Computed values

SnPbSe2, 2D slab | GGA-PBEsol (remark: doubtful) | conduction band minimum below the vacuum level 3.10 eV
B2AsSb (11-20) (space group #160), 3.5 Å thick film | GGA-PBE | conduction band minimum below the vacuum level 4.09 eV
tetradymite (Bi2Te2S), 2D slab, 2 layers thick | HSEsol | conduction band minimum below the vacuum level 4.65 eV
monoclinic InSe, 2D slab, 3 layers thick | LDA | conduction band minimum below the vacuum level 4.27 eV; vs lab value: InSe (layered, R3m): electron affinity 4.45 eV (few layers)